DFT results

Na₂Sn (#63) by r2SCAN -> bulk modulus 23 GPa
BaPdCuAl5 (Imm2) by r2SCAN -> bulk modulus 76 GPa
AgAlTe₂ (#72) by r2SCAN+rVV10 -> bulk modulus 25 GPa
Li2TiSiO5 (P4/nmm) by r2SCAN -> bulk modulus 114 GPa
Hf₅Ge₃ (#193) by PBEsol -> bulk modulus 143 GPa
Sc7ZrN8 (Fm-3m) by r2SCAN -> bulk modulus 221 GPa
AgSnF₆ (#2) by r2SCAN -> bulk modulus 23 GPa
YNi₄Zn₈ (#139) by r2SCAN -> bulk modulus 126 GPa
Ta₂Si (#62) by r2SCAN -> bulk modulus 221 GPa
Bi₂Ta₃S₆ (#193) by r2SCAN+rVV10 -> bulk modulus 79 GPa
Rb₂S₃ (#36) by r2SCAN+rVV10 -> bulk modulus 19 GPa
SrZnSn (#194) by r2SCAN -> bulk modulus 43 GPa
Ca₂Rh₃Sb (#166) by r2SCAN -> bulk modulus 118 GPa
La₇Sn₃N₂ (#65) by r2SCAN -> bulk modulus 60 GPa
Si₂BP (#17) by r2SCAN -> bulk modulus 120 GPa
scheelite-type BaMoO₄ by r2SCAN+U -> bulk modulus 63 GPa [measured: bulk modulus 56 GPa (scheelite, high-pressure synchrotron powder X-ray diffraction)]